Within HSE, ZnLi2GeSe2S2 (C2) is found to have a calculated E_g (direct) of 3.46 eV and a calculated E_g (with SOC) of 3.25 eV. Within r²SCAN, YOCl (Pmmn) is found to have a calculated E_g (direct) of 5.63 eV. Within HSE, Cr2AgF7 (C2/c) is found to have a calculated E_g (direct) of 4.25 eV. Within HSE, Cu2GeSe3 (Cc) is found to have a calculated E_g (direct) of 0.60 eV, a calculated E_g (with SOC) of 0.55 eV, a D_calc of 5.53 g/cc and an energy above the convex hull of competing phases of -18 meV atom⁻¹. Experimentally, it has a band gap of 0.81 eV (300 K, optical absorption edge). Experimentally, Cu2GeSe3 (tetragonal) has a density of 5.57 g/cm³ (300 K). WHf2O6F2 (Cmm2) was studied in HSE, where its calculated E_g (direct) equals 3.58 eV and its calculated E_g (with SOC) equals 3.54 eV. YBi3O6 (Ia-3) was studied in HSE, where its calculated E_g (direct) equals 3.65 eV. Sn2Cu3Ir2Hf4ScGe3 (C2) was studied in HSE, where its calculated E_g (direct) equals 0.71 eV and its calculated E_g (with SOC) equals 0.29 eV. Within HSE, InScO3 (Ibca) is found to have a calculated E_g (direct) of 4.01 eV and a calculated E_g (with SOC) of 4.01 eV.